We ran r2SCAN on BaRh5P2 (Immm) and found that its atomic volume is 16.4 Å³/atom.
We ran r2SCAN on CaFe2I8 (C2/m) and found that its atomic volume is 44.3 Å³/atom.
When the (011) face of CuSc$_8$Al$_7$F$_{48}$ (P$\bar{1}$) is calculated with r2SCAN (remark: may be polar), the surface energy per unit area is 0.78 J m⁻².
When the (001) surface of Sr4CuGa3 (Pmm2) is calculated with r2SCAN, the surface energy per unit area is 0.39 J m⁻².
When a neutral Si vacancy (VSi) in NbSiO$_4$ (I4$_1$/amd) is calculated with r2SCAN, the change in net magnetic moment per vacancy is 4 μ_B.
When KWSbO$_6$ (Ima2) is calculated with HSE06, the calculated minimum direct band gap is 4.67 eV and the calculated E$_g$^SOC is 4.45 eV.
When Ba$_6$Sn$_2$O (P2$_1$/c) is calculated with r2SCAN+rVV10, the mass per unit volume is 5.11 g/cm³, the E$_{compound}$ − E$_{competing}$ phases is 75 meV per atom, the cohesive energy is 3.69 eV atom⁻¹ and the Fermi-level density of states is 0.25 per eV per atom.
We ran r2SCANh on ordered Ga$_{1.875}$Al$_{0.125}$MoO$_6$ (Fmm2) and found that its atomic volume is 10.2 Å³/atom.
We ran r2SCAN, from the Fermi surface on CaNi$_2$Si$_2$ (I4/mmm) and found that its average plasma frequency is 5.46 eV.
When Cs$_2$AuBr$_5$ (I4mm) is calculated with r2SCAN+rVV10, harmonic, the lowest zone-centre optical mode frequency calculated with r2SCAN (negative if imaginary) is 25 cm⁻¹, the largest vibrational wavenumber at the Brillouin-zone centre (r2SCAN, LO shift omitted) is 230 cm⁻¹, the minimum r2SCAN phonon frequency at cell-doubling zone-boundary points (negative if imaginary) is 15 cm⁻¹, the largest-magnitude imaginary frequency in the r2SCAN phonon spectrum (shown as negative, 0 if none) is 0 cm⁻¹, the phonon cutoff frequency from r2SCAN is 232 cm⁻¹ and the average phonon frequency ⟨ω⟩ calculated with r2SCAN is 89 cm⁻¹.
When K$_3$AgSn$_3$Se$_8$ (P4/nbm) is calculated with HSE06, the calculated minimum direct band gap is 2.08 eV and the calculated E$_g$^SOC is 1.97 eV. Experimentally, it has a band gap of 1.8 eV.
When KSrTbWO6 (F-43m) is calculated with r2SCAN, the formation energy from the elements is -2.96 eV atom⁻¹.